Within MN12-L, CdZn3O4 (space group R-3m, No. 166) is found to have a calculated band gap of 0.53 eV. Measurements on CdZn3O4 (alloy, P63mc) find a band gap of 2.46 eV (film, near-band-edge luminescence).
Within r2SCAN, Sr2Cr3As2O2 (space group I-4m2, No. 119) (P = 4 GPa) is found to have a lattice constant a of 4.020 Å, a lattice constant c of 17.94 Å, a density of 5.876 g/cm³, a mean distance to the nearest neighbour of 2.361 Å, a shortest distance from Cr to its first shell of neighbours of 2.010 Å and a longest distance from Cr to its first shell of neighbours of 2.519 Å.